Formula & Space group & Case & Functional & Volume [Å3/atom] & experiment \\
\hline
C2MoV3 & P-3m1 & - & OFR2 & 11 & - \\
zinc-blende BP & F-43m & - & AM05 & 12 & volume 11.77 Å³/atom (diffraction) \\
Pb5S6Sr & C2/m & P = 1.5 GPa & r2SCAN & 26 & - \\
Hg2Zn3SSe4 & R3m & +2.4% biaxial strain in the (11-20) plane & r2SCAN & 25 & - \\
Si3P4 & P63/m & - & r2SCAN+SOC & 21 & - \\
CoH6Lu & R-3m & - & PBEsol & 7 & - \\
CaIn3 & Pm-3m & - & r2SCAN & 26 & - \\
SrCa3Ru4P4 & I4mm & - & optB88-vdW & 21 & - \\
AuCu4 & I4/m & - & EAM (force field) & 13 & - \\
Zr3TaN4 & Pmm2 & - & PBEsol & 11 & - \\
CrIr3 & Pm-3m & - & vdW-DF & 14 & - \\
AlCa3N & Pm-3m & - & r2SCAN & 23 & - \\
As3Ga2In3P2 & C2 & - & r2SCAN+D3(BJ)+SOC & 25 & - \\
CuIn2AsSe2 & I-4m2 & - & MACE-MPA-0 (machine-learned potential) & 27 & - \\
AgIrS2 & R-3m & - & PBEsol & 19 & - \\
wurtzite zinc telluride & P63mc & - & SOGGA & 28 & volume 27.59 Å³/atom (diffraction) \\
CO8Si3 & C2 & - & LDA & 11 & - \\
GeO2 & Pbca & - & PBEsol & 10 & GeO2 (P42/mnm): volume 9.20 Å³/atom (diffraction) \\
As2Ge2Te5 & P-3m1 & -1.5% [11-20] uniaxial strain & rVV10 & 29 & - \\
Cs3Cd2Cl7 & I4/mmm & - & SevenNet-0 (machine-learned potential) & 33 & - \\
In3Mg2 & R-3m & - & HISS & 24 & - \\
BrClCs & C2/m & - & PBEsol & 40 & - \\
Br2F4GeRb2 & I4/mmm & +1.5% equibiaxial strain in (100) & PBEsol & 25 & - \\
MgNY3 & Pm-3m & +1.5% equibiaxial strain in (001) & r2SCAN & 24 & - \\